Simulation summary

Task: estimate the PET-OMAD-S (machine-learned potential) result for ordered Hf0.5Ti0.5N (P-6m2, no. 187).
Answer: volume 10 Å³ per atom

Task: estimate the rev-vdW-DF2 result for Ge3Ga2Te6 (R3m, no. 160) ((0001)-plane biaxial strain: -1%).
Answer: volume 27 Å³ per atom

Task: estimate the GW (G0W0 from PBE) result for zinc-blende GaAs (F-43m) (-3% uniaxial strain along [001], other dimensions held).
Answer: calculated smallest direct gap 1.008 eV
In the lab, unstrained GaAs (F-43m) shows a band gap of 1.4 eV (300 K).

Q: What does r²SCAN give for buetschliite (K2CaC2O6) ((0001)-plane biaxial strain: +1.5%)?
A: The volume is 14 Å³ per atom.
Experimentally, unstrained K2CaC2O6 (R-3m) has a volume of 13.76 Å³/atom (diffraction).

Task: estimate the r²SCAN result for NaNiTeO4 (Imma, no. 74).
Answer: largest spin moment on one atom 1.670 μB

Task: estimate the r²SCAN result for Ni3Sn2Sb2 (C2/m, no. 12) (under uniaxial strain of +3% in the [001] direction).
Answer: volume 18 Å³ per atom

Q: What does MACE-MPA-0 (machine-learned potential) give for hexagonal La2O2S (P-3m1, no. 164) (under uniaxial strain of -1.2% in the [0001] direction)?
A: The energy relative to the unstrained cell is 1.104 meV/atom and the uniaxial stress, positive in tension is -1.468 GPa.

Task: estimate the PBE+U result for GdTiB3C (Pbam).
Answer: net magnetic moment 0.0 μB per atom

Task: estimate the PBEsol result for FeB-type TiSi (Pnma, no. 62) (remark: doubtful: it includes the strain energy of another functional's geometry).
Answer: formation energy -0.8 eV per atom
Measurements on TiSi (Pnma) find a formation enthalpy of -145 kJ/mol, or -0.752 eV/atom (direct reaction calorimetry).

Task: estimate the optB88-vdW result for LuScO2I2 (P4mm, no. 99).
Answer: volume 22 Å³ per atom

Task: estimate the GFN1-xTB (tight binding) result for Ag3CuI4 (P-43m) (+0.8% biaxial strain in the (110) plane).
Answer: calculated band gap 2.6 eV

Task: estimate the LDA result for Sc2Se2Te (R3m, no. 160) ((0001)-plane biaxial strain: -1.5%) (remark: without LO-TO splitting).
Answer: highest zone-center phonon frequency 287 cm⁻¹

Q: What does PBEsol give for KBiHf2O6 (Pmm2) (+1.5% uniaxial strain along [100])?
A: The longest distance from O to its first shell of neighbours is 2.733 Å and the mean transverse strain is -0.318 %.

Task: estimate the LDA result for ordered Si0.5Ge0.5 (P6_3/mmc, no. 194).
Answer: density of states within about 0.2 eV of the Fermi level 0.368 states/eV per atom, mean Fermi velocity 10.97 10⁵ m/s, shear modulus (Hill average) 30.84 GPa, Young's modulus (Hill average) 82.62 GPa, energy relative to the P3m1 structure 259.4 meV/atom and Poisson's ratio (Hill average) 0.340

Task: estimate the MACE-MPA-0 (machine-learned potential) result for NiCu (Pmmn).
Answer: volume 11 Å³ per atom

Q: What does PET-MAD-S 1.6 (machine-learned potential) give for GaAl2PAs2 (I-4m2, no. 119)?
A: The volume is 22 Å³ per atom.